According to DFT-PBE, CdMgSSe (space group P3m1) (+1.5% biaxial strain in the (11-20) plane) has a V/N of 26.7 A^3/atom.
According to PBE+U, GdYCo4B4 (space group P4/mmm) has a V/N of 12.0 A^3/atom.
According to MACE-MPA-0 (machine-learned potential), Hf3Zr2N5 (space group R-3m) has a V/N of 11.9 A^3/atom.
At the PET-MAD-S 1.6 (machine-learned potential) level, MoVN₂ (space group P3m1, trigonal) (P3m1 site ordering, fraction of unlike pairs = 19%) shows a V/N of 9.3 A^3/atom.
According to DFT-PBEsol, TiSn2HfO8 (space group P-1) has a V/N of 11.8 A^3/atom.
According to SCAN, CsCl-type RhIn (space group Pm-3m) has a V/N of 16.4 A^3/atom. Measurements on RhIn (Pm-3m) find a volume of 16.32 Å³/atom (diffraction).
At the Stillinger-Weber (force field) level, CdTe (space group P6₄22, hexagonal) (ε_[0001] = -1%, uniaxial) shows a V/N of 32.4 A^3/atom. When unstrained CdTe (F-43m) is measured, the volume is 34.01 Å³/atom (diffraction).
According to DFT-PBE, In2GaAlO6 (space group P-6m2) has a V/N of 11.8 A^3/atom.
At the MACE-MPA-0 (machine-learned potential) level, In₂CuAgPt₄ (space group P4/mmm, tetragonal) (ε_[110] = -3%, uniaxial) shows a V/N of 16.3 A^3/atom.
At the DFT (LDA) level, ordered Al₀.₅Ga₀.₅As (space group Pm, monoclinic) shows a V/N of 22.3 A^3/atom.
At the DFT-PBEsol level, NiCoFe (space group P3m1, trigonal) (ε_[0001] = -1%, uniaxial) shows a V/N of 10.6 A^3/atom.
According to SevenNet-l3i5 (machine-learned potential), PdPtSi₂ (space group P2₁/m, monoclinic) has a V/N of 15.3 A^3/atom.
At the SevenNet-l3i5 (machine-learned potential) level, AlGa₂InO₆ (space group Cm, monoclinic) (+1% (100) biaxial strain) shows a V/N of 11.7 A^3/atom.
At the DFT-PBEsol level, T′-La2CuO4 (space group I4/mmm) shows a V/N of 14.0 A^3/atom. Measurements on La2CuO4 (Cmce) find a volume of 13.63 Å³/atom (diffraction).
According to GFN1-xTB (tight binding), ordered AlP₀.₅As₀.₅ (space group R3m, rhombohedral) (ε_[112̄0] = +0.75%, uniaxial) has a V/N of 21.5 A^3/atom.
At the GFN1-xTB (tight binding) level, zinc blende AlAs (space group F4̄3m, cubic) (ε_[111] = +0.75%, uniaxial) shows a V/N of 21.8 A^3/atom. Experimentally, unstrained AlAs (F-43m) has a volume of 22.67 Å³/atom (diffraction).
At the GFN1-xTB (tight binding) level, AlGa₄NAs₄ (space group I4̄m2, tetragonal) shows a V/N of 20.9 A^3/atom.
At the PET-OMat-S (machine-learned potential) level, AlB2-type YB₂ (space group P6/mmm, hexagonal) (+1.6% (0001) biaxial strain) shows a V/N of 12.4 A^3/atom. Measurements on unstrained YB2 (P6/mmm) find a volume of 11.98 Å³/atom (diffraction).
At the GFN1-xTB (tight binding) level, GeSiC2 (space group P3m1) (+1% biaxial strain in the (0001) plane) shows a V/N of 12.0 A^3/atom.
At the PET-MAD-S 1.6 (machine-learned potential) level, W₂CsN₆ (space group Fd3̄m, cubic) (at 2.5 GPa) shows a V/N of 17.2 A^3/atom.
According to DFT-PBE, cubic perovskite TiBaO₃ (-3% (111) biaxial strain) has a V/N of 12.5 A^3/atom. When unstrained TiBaO3 (Pm-3m) is measured, the volume is 12.87 Å³/atom (diffraction).
At the DFT-PBE level, Al3P2As (space group P3m1) (+2.4% biaxial strain in the (0001) plane) shows a V/N of 22.5 A^3/atom.
At the GFN1-xTB (tight binding) level, ordered AlP₀.₇₅Sb₀.₂₅ (space group R3m, rhombohedral) (ε_[0001] = -2%, uniaxial) shows a V/N of 22.0 A^3/atom.
At the DFT-PBEsol level, Mg₂GeSiO₆ (space group R3, rhombohedral) (-3.6% (0001) biaxial strain) shows a V/N of 8.8 A^3/atom.